AgCl4K [I4/mcm] by DFT (PBE) -> volume 31.1 Å³/atom
alpha-O5SV by r2SCAN+U+rVV10 -> volume 11.0 Å³/atom; vs measured: volume = 11.48 Å³/atom (diffraction)